Calculated properties

r2SCAN run on CaCr2O6 (C2/m) finished: a-axis length = 10.47 angstrom, cell parameter along the b axis = 3.724 angstrom, lattice parameter c = 6.770 angstrom, volumetric mass density = 3.120 g/cm³, ⟨dNN⟩ = 1.773 angstrom, lattice angle β of the conventional cell = 104.6 deg
PBEsol run on rhombohedral MnSe8Ti4 (R-3m), phosphorus substituting for selenium (3-fold site), 1 in 16 finished: a-axis length = 7.000 angstrom, lattice parameter c = 18.67 angstrom, avg. dopant–NN distance (3 neighbors) = 2.399 angstrom, relative variation of the volume per atom = -0.435 %
r2SCAN run on cubic Ba2O6ScZr (Fm-3m) finished: a-axis length = 8.390 angstrom
r2SCAN run on W (Pm-3n), Ti substituting for W (14-fold site), 6.25% Ti finished: a-axis length = 5.051 angstrom, avg. dopant–NN distance (14 neighbors) = 2.934 angstrom, relative variation of the volume per atom = -0.101 %
HSE06 run on monoclinic AgInO8Se2 (C2/m) finished: a-axis length = 8.635 angstrom, cell parameter along the b axis = 5.601 angstrom, lattice parameter c = 7.751 angstrom
r2SCAN run on orthorhombic Cu2GeS3 (Imm2), rhodium substituting for germanium, 1 in 5 finished: a-axis length = 3.762 angstrom, cell parameter along the b axis = 11.05 angstrom, lattice parameter c = 5.240 angstrom, avg. dopant–NN distance (4 neighbors) = 2.272 angstrom, relative variation of the volume per atom = -0.811 %
r2SCAN run on monoclinic C3Mg2 (C2/m), tungsten substituting for magnesium, 1 in 16 finished: a-axis length = 4.758 angstrom, cell parameter along the b axis = 4.694 angstrom, lattice parameter c = 4.976 angstrom, avg. dopant–NN distance (6 neighbors) = 2.295 angstrom, relative variation of the volume per atom = -0.543 %
PBEsol run on rhombohedral Cl3FrTl (R-3), indium substituting for thallium (site 1 of 2), 1 in 6 finished: a-axis length = 7.898 angstrom, lattice parameter c = 18.68 angstrom, avg. dopant–NN distance (6 neighbors) = 2.527 angstrom, relative variation of the volume per atom = -0.325 %
r2SCAN run on BaMg2AgSi (I4mm) finished: a-axis length = 4.581 angstrom, lattice parameter c = 12.02 angstrom
r2SCAN run on orthorhombic Ge4IrPt3Sc2 (C222), tin substituting for germanium (site 1 of 3), 1 in 12 finished: a-axis length = 5.644 angstrom, cell parameter along the b axis = 5.653 angstrom, lattice parameter c = 10.99 angstrom, avg. dopant–NN distance (8 neighbors) = 2.760 angstrom, relative variation of the volume per atom = 1.332 %
r2SCAN run on hexagonal Cu3Sn (P6_3/mmc) finished: a-axis length = 5.515 angstrom, lattice parameter c = 4.267 angstrom
PBEsol run on tetragonal EuGeLi2S4 (I-42m) finished: a-axis length = 6.489 angstrom, lattice parameter c = 7.469 angstrom [observed: a = 6.545, c = 7.696 Å]
r2SCAN run on tetragonal Al4As3Sb (I-42m), tin substituting for antimony, 1 in 4 finished: a-axis length = 5.782 angstrom, lattice parameter c = 11.70 angstrom, avg. dopant–NN distance (4 neighbors) = 2.649 angstrom, relative variation of the volume per atom = 0.188 %
HSE06 run on hexagonal Cl6OSr4 (P6_3mc), barium substituting for strontium (10-fold site), 1 in 16 finished: a-axis length = 9.523 angstrom, lattice parameter c = 7.302 angstrom, average distance from the dopant atom to the nearest neighboring atom = 2.470 angstrom, relative variation of the volume per atom = 0.828 %
r2SCAN run on monoclinic Li4O12Ti5 (C2/c) finished: a-axis length = 8.354 angstrom, cell parameter along the b axis = 8.317 angstrom, lattice parameter c = 13.17 angstrom, lattice angle β of the conventional cell = 108.0 deg
r2SCAN run on L12 Fe3Ge, beryllium substituting for iron, 1 in 24 finished: a-axis length = 3.663 angstrom, avg. dopant–NN distance (12 neighbors) = 2.562 angstrom, relative variation of the volume per atom = -0.279 %